| compound | space group | system | experimental value | functional | remark | result |
|---|---|---|---|---|---|---|
| ordered Mg0.5Zn0.5O | No. 166 | - | - | DFT (PBE) | - | cell length a 3.041 Å; c-axis lattice parameter 14.81 Å |
| WGeSi | - | (100) film, thickness ≈ 8 Å, V substituted for the outermost Ge | - | DFT (PBE) | - | density of states N(E) averaged over approximately EF ± 0.2 eV 0.679 states/eV per atom; spin polarisation near the Fermi level 21.78 %; max. atomic spin moment ms 0.991 μ_B |
| ordered Sr0.5Ca0.5F2 | No. 123 | substitutional Bi impurity at the Ca site (Bi_Ca), 1-in-4 replacement | - | RPBE+D3 | doubtful: it includes the strain energy of another functional's geometry | ΔE_sub 6.55 eV |
| Sn2Si4C5Ge | No. 6 | neutral Si vacancy (V_Si) (site 4 of 4), calculated in a cell of 24 atoms | - | DFT (PBE) | - | average displacement of first-nearest-neighbor atoms away from the defect site 0.280 Å; max. displacement of host atoms 0.390 Å |
| In2Ga2P3Bi (0 1 0) | No. 8 | d_slab = 4.1 Å | - | MACE-MPA-0 (machine-learned potential) | - | surface energy σ 0.37 J/m² |
| monoclinic ZnP2 | - | - | band gap = 1.6 eV (beta, monoclinic, exciton optical spectroscopy) | DFT-LDA | - | calculated energy gap 0.63 eV |
| Mg3CuO4 | No. 221 | substitutional Ga impurity at the Cu site (Ga_Cu), 1-in-4 replacement | - | DFT (PBEsol) | - | ΔE_sub -2.50 eV |
| WC-type NbN (11-20) | No. 187 | d_slab = 8.8 Å | - | rev-vdW-DF2 | doubtful: it includes the strain energy of another functional's geometry | surface energy σ 3.33 J/m² |
| HgZnSe2 | P3m1 | (11-20) surface, 8.3 Å film | - | DFT (PBE) | - | ionisation energy 5.53 eV |
| wurtzite MgSe | P63mc | (10-10) surface, 11.0 Å film | bulk MgSe (zinc blende, F-43m): band gap = 4.05 eV (300 K) | r2SCAN+D3(BJ) | - | calculated lowest direct band-gap energy E_dir 3.264 eV |
| ordered In0.5Al0.5Sb0.5As0.5 | No. 156 | neutral Al vacancy (V_Al) (next to 4 As), supercell size: 36 atoms, reference: pure elements | - | r2SCAN meta-GGA | doubtful | defect formation enthalpy ΔHf 3.36 eV |
| α-quartz GeO2 (0001) | - | d_slab = 9.5 Å | - | DFT (PBEsol) | - | ionisation energy 8.25 eV |
| MgGe3O4 | - | sheet | - | DFT-LDA | - | max. Γ phonon freq. (computed cell) 655.5 cm^-1 |
| skippenite (Bi2Se2Te) | No. 166 | sheet, 3 layers thick | bulk Bi2Se2Te (alloy, R-3m): band gap = 0.25 eV (ARPES at 10-80 K) | r2SCAN meta-GGA | - | calculated energy gap 0.91 eV |
| chalcopyrite CuInS2 | I-42d | (110) surface, 3.9 Å film | bulk CuInS2 (chalcopyrite, I-42d): band gap = 1.5 eV (298 K) | HSE06 hybrid DFT | - | calculated energy gap 2.46 eV |
| Mg4PbP2As2 | P4/mmm | neutral Mg-on-Pb antisite, 36-atom cell | - | r2SCAN meta-GGA | doubtful | density of states N(E) averaged over approximately EF ± 0.4 eV 0.475 states/eV per atom |